Simulation summary

Task: estimate the rev-vdW-DF2 result for tin zinc sulfide (SnZnS2) (R3m) (+2.4% (0001) biaxial strain, out-of-plane dimension fixed).
Answer: theoretical direct band gap 0.905 eV

Task: estimate the PBE result for sodium lithium copper oxide (NaLiCu2O2) (Immm) (remark: doubtful: the cell isn't fully relaxed).
Answer: theoretical direct band gap 1.459 eV

Task: estimate the LDA result for Ga3P2As (Imm2).
Answer: theoretical direct band gap 1.280 eV

Task: estimate the WC result for BaCuTeF (P4/nmm).
Answer: theoretical direct band gap 1.009 eV
As measured, it has a band gap of 2.3 eV (P4/nmm, 298 K, bulk).

Q: What does HSE06 give for cubic SrTiO3?
A: The theoretical direct band gap is 3.634 eV.
As measured, it has a smallest direct gap of 3.77 eV (cubic perovskite, single crystal, 300 K, spectroscopic ellipsometry).

Task: estimate the PBE result for silver lithium bismuth oxide (AgLi6BiO6) (R-3m).
Answer: theoretical direct band gap 0.621 eV

Task: estimate the B3LYP result for cadmium gallium sulfide (CdGa2S4) (Fd-3m) (same cell size and shape as CdAl2S4).
Answer: theoretical direct band gap 3.191 eV
Experimentally, unstrained CdGa2S4 (thiogallate, I-4) has a smallest direct gap of 3.25 eV (300 K, forbidden transition, optical).

Task: estimate the B3PW91 result for AgCl (P63mc).
Answer: theoretical direct band gap 2.594 eV
As measured, AgCl (Fm-3m) has a smallest direct gap of 5.15 eV.